Calculated properties

At the r2SCAN+D3(BJ) level, SrCaLi2HfSe5 (space group Cm) shows a volume of 23.0 Å³ per atom.

At the rigid-ion Morse (force field) level, SrCaO2 (space group Pnma) shows a volume of 15.9 Å³ per atom.

According to r2SCAN meta-GGA, monoclinic SrCa5P3At3 (space group Cm) has a volume of 31.8 Å³ per atom.

According to HSE06 hybrid DFT, tetragonal KAlTe2 (space group I4/mcm) has a volume of 32.9 Å³ per atom.

According to HSE06 hybrid DFT, cubic TaAuCuZn (space group F-43m) has a volume of 15.4 Å³ per atom.

At the optB88-vdW level, orthorhombic Rb2TaNbS6 (space group Imm2) (remark: doubtful: the cells may differ in a second way, such as a distortion that only some of them made, so their differences needn't come from the stated change) shows a volume of 27.1 Å³ per atom.

According to r2SCAN+rVV10, orthorhombic Sr2SnO3Se (space group Ama2) has a volume of 20.3 Å³ per atom.

At the r2SCAN meta-GGA level, tetragonal Sc2S (space group P4/nmm) shows a volume of 20.5 Å³ per atom.

At the GFN1-xTB (tight binding) level, SiGe (space group Pmma) (at 1 GPa) shows a volume of 22.8 Å³ per atom.

At the r2SCAN meta-GGA level, hexagonal ScNiMg (space group P-62m) shows a volume of 17.5 Å³ per atom.

According to DFT-LDA, trigonal PbCdSnS3 (space group P3m1) has a volume of 22.2 Å³ per atom.

According to MACE-MPA-0+D3(BJ) (machine-learned potential), trigonal BaCoAsO6 (space group P312) has a volume of 13.5 Å³ per atom.

According to PET-MAD-S 1.6+D3(BJ) (machine-learned potential), delafossite YCuO2 (space group R-3m) (+2% uniaxial strain along [11-20]) has a volume of 15.3 Å³ per atom.

At the PET-OMat-S (machine-learned potential) level, YWN3 (space group Pm) (+1.2% biaxial strain in the (001) plane) shows a volume of 15.8 Å³ per atom.

According to r2SCAN meta-GGA, orthorhombic HfNbNiSi3 (space group Amm2) has a volume of 15.3 Å³ per atom.

According to DFT-LDA, orthorhombic Pb4GeSn3 (space group Cmm2) ([001] axis strained uniaxially by +2.4%) has a volume of 35.7 Å³ per atom.

At the r2SCAN meta-GGA level, trigonal ZnHfN2 (space group P3m1) (at a pressure of 15 GPa) shows a volume of 11.3 Å³ per atom.

At the PBEsol+D3 level, monoclinic Sr2SnSiGe (space group Pm) shows a volume of 26.2 Å³ per atom.

According to DFT-LDA, monoclinic Ti4CN2O (space group P2/m) has a volume of 9.3 Å³ per atom.

At the r2SCAN meta-GGA level, trigonal TiNbNi2Zn2 (space group P-3m1) ([1-100] axis strained uniaxially by +1%) shows a volume of 13.4 Å³ per atom.

According to PET-OMat-S (machine-learned potential), hexagonal W6Ge2P (space group P-62m) has a volume of 15.1 Å³ per atom.

At the HSE06 hybrid DFT level, monoclinic KMgCuS2 (space group P2/c) (at a pressure of 3 GPa) shows a volume of 21.5 Å³ per atom.

At the HSE06 hybrid DFT level, orthorhombic NbTiMo4 (space group Cmm2) shows a volume of 15.8 Å³ per atom.

At the HISS level, orthorhombic MoPd3 (space group Pmmn) shows a volume of 14.6 Å³ per atom.

According to HSE06 hybrid DFT, trigonal BaCaAu2P2 (space group P-3m1) has a volume of 23.1 Å³ per atom.

At the PET-OMat-S (machine-learned potential) level, monoclinic HfVSi2O7 (space group C2) (at a pressure of 3 GPa) shows a volume of 11.8 Å³ per atom.

At the SevenNet-l3i5 (machine-learned potential) level, Cs2TeO4 (space group I4/mmm) (remark: doubtful: it relaxed to a cell whose proportions differ from the given one's by over 8%) shows a volume of 20.9 Å³ per atom.

According to r2SCAN+SOC, trigonal MgAgInSn (space group P3m1) has a volume of 24.4 Å³ per atom.

According to HSE06 hybrid DFT, orthorhombic NiSiGe (space group Pmn2_1) has a volume of 14.3 Å³ per atom.

According to DFT-LDA, hexagonal CaAuSb (space group P6_3mc) has a volume of 22.9 Å³ per atom. Measurements on CaAuSb (P63/mmc) find a volume of 23.85 Å³/atom (diffraction).

According to DFT (PBEsol), hexagonal Pt3Pd3Ge2Si (space group P-6) has a volume of 14.8 Å³ per atom.

At the PET-OMat-S (machine-learned potential) level, tetragonal GaAl2N3 (space group I4/mmm) (-1.6% (001) biaxial strain) shows a volume of 8.7 Å³ per atom.